First-principles data

Zn4TeS3 in P-43m | PET-MAD-S 1.6 (machine-learned potential) | energy relative to the composition-weighted average of ZnTe and ZnS in their F-43m forms: 54.81 meV atom⁻¹
Li3As in No. 194, under uniaxial strain of +3% in the [0001] direction, other dimensions fixed | DFT (PBEsol) | mean nearest-neighbour distance: 2.576 Å | minimum first-shell distance around Li: 2.516 Å | longest Li–neighbour distance in the first coordination sphere: 2.864 Å
In3P2As in No. 156 | DFT (PBEsol) | elastic stiffness constant C44: 26.46 GPa | ν (Hill average): 0.292 | HV (empirical estimate): 4.585 GPa | polycrystalline longitudinal sound velocity: 4.518 km s⁻¹ | transverse acoustic velocity vT in polycrystalline form: 2.449 km s⁻¹ | Debye temperature derived from elastic moduli: 273.5 K
B2 RhAl | PET-OMAD-S (machine-learned potential) | ν (Hill average): 0.278 | polycrystalline longitudinal sound velocity: 6.257 km s⁻¹ | transverse acoustic velocity vT in polycrystalline form: 3.469 km s⁻¹ | Debye temperature derived from elastic moduli: 488.1 K
NaCdSi in No. 129 | DFT (PBEsol) | atomic volume: 22 Å³ per atom
cubic CdS in No. 216 | DFT (PBEsol) | atomic volume: 25 Å³ per atom [measured: volume = 24.81 Å³/atom (diffraction)]
SnSi3 in No. 115, +0.75% (001) biaxial strain | DFT (r2SCAN) | strain perpendicular to the (001) plane: -0.588 %
NiCuAl in No. 107 | MACE-MPA-0 (machine-learned potential) | bulk elastic modulus: 145 GPa